[GGA-PBEsol] TiTa2N3 [I4/mmm], neutral Ti-on-Ta antisite, 30-atom cell: average outward movement of the atoms coordinating the defect site = -0.030 Å, greatest distance moved by any host atom = 0.052 Å
[GGA-PBEsol] SnPt2S6, substitutional Br impurity at the S site (Br_S) (next to 1 Pt and 2 Sn) in a sheet, substitution level 1/18: ionization energy = 5.04 eV
[HSE06@PBE] α-cristobalite germanium dioxide(001), d_slab = 10.8 Å: EA = 5.26 eV
[DFT-LDA] K2PtCl6-type rubidium hexachlorotellurate(111), d_slab = 6.1 Å: calculated smallest direct gap = 2.885 eV
[GGA-PBE] TaWN2 [Imm2], (100) surface, 7.3 Å film: γ_surf = 2.27 J/m2
[GGA-PBEsol] B1 titanium carbide, substitutional N impurity at the C site (N_C), substitution level 1/16: unit-cell parameter a = 4.294 Å, avg. dopant–NN distance (6 neighbors) = 2.144 Å, relative change in mean atomic volume = -0.403 %
[GGA-PBEsol] Ga2AlAs3(11-20) [No. 156], d_slab = 10.0 Å: γ_surf = 0.74 J/m2
[GGA-PBEsol] 2H-SiC [P63mc], neutral C-on-Si antisite, 36-atom cell, C-rich: defect formation enthalpy ΔHf = 3.04 eV
[GGA-PBE] zirconium nitride (ZrN) [No. 194], substitutional P impurity at the N site (P_N), doped with 5.56% phosphorus: unit-cell parameter a = 3.229 Å, lattice parameter c = 5.749 Å, avg. dopant–NN distance (6 neighbors) = 2.488 Å, relative change in mean atomic volume = 2.847 %
[PW91] In4Ga2PAs5 [No. 8] (remark: doubtful: it includes the strain energy of another functional's geometry): E_form = -0.26 eV per atom
[PET-OMat-S+D3(BJ) (machine-learned potential)] Si2GeN4 [No. 11]: ΔH_mix relative to Si3N4 (P63/m) and Ge3N4 (P63/m) = 8.097 meV per atom
[GGA-PBE] SnGe [F-43m] (remark: doubtful): density of states within about 0.2 eV of the Fermi energy = 0.058 states/eV per atom
[rev-vdW-DF2] NbWSe4 [No. 187]: unit-cell parameter a = 3.374 Å, lattice parameter c = 12.93 Å
[HSE] Cu2ZnHfS4 [No. 82], substitutional Ag impurity at the Cu site (Ag_Cu) (site 1 of 2), substitution level 1/8: calculated maximum bandgap in the neighbourhood of the Fermi energy = 2.411 eV, calculated HOMO-LUMO energy gap ΔEHL = 2.411 eV
[optB88-vdW] TaMoSe4 [No. 8] (remark: doubtful: it includes the strain energy of another functional's geometry): E_form = -0.71 eV per atom
[GGA-PBE] Pd2GeSi(110) [No. 123], d_slab = 8.6 Å (remark: doubtful): density of states within about 0.2 eV of the Fermi energy = 0.397 states/eV per atom
[PET-MAD-S 1.6 (machine-learned potential)] VWN2 [P-6m2]: GH = 179.2 GPa, isotropic Young's modulus in the Voigt–Reuss–Hill (VRH) scheme = 449.8 GPa, single-crystal elastic constant C11 = 541.3 GPa, single-crystal elastic constant C12 = 199.4 GPa, single-crystal elastic constant C13 = 149.4 GPa, single-crystal elastic constant C33 = 678.0 GPa
[r²SCAN] SnSSe [P3m1], under -1.2% of biaxial strain in the (0001) plane: calculated maximum bandgap in the neighbourhood of the Fermi energy = 1.053 eV, calculated HOMO-LUMO energy gap ΔEHL = 1.053 eV [experiment: SnSSe (alloy, P-3m1): band gap = 1.59 eV (nanostructure, diffuse reflectance)]
[r²SCAN+SOC] W6Mo(110) [No. 12], d_slab = 4.3 Å (remark: doubtful: it includes the strain energy of another functional's geometry): γ_surf = 3.60 J/m2
[PET-OMat-S (machine-learned potential)] KNaH2S2 [Pm], neutral H vacancy (site 2 of 2), 36-atom cell, from the pure elements: defect formation enthalpy ΔHf = 1.18 eV
[SCAN] Al2GeSiO7(010) [No. 8], d_slab = 11.8 Å (remark: doubtful: it includes the strain energy of another functional's geometry): γ_surf = 1.95 J/m2
[GGA-PBEsol] silicon (Si), (001) surface plane, H-terminated 9.5 Å slab: z_max − z_min of the non-H nuclei in the slab = 8.089 Å, smallest separation between two non-hydrogen atoms = 2.338 Å
[GGA-PBE] TiNiSi4 [R-3m]: E_form = -0.34 eV per atom
[DFT-LDA] Sn3ZnO4 [Pmm2]: atomic volume = 16.7 Å3/atom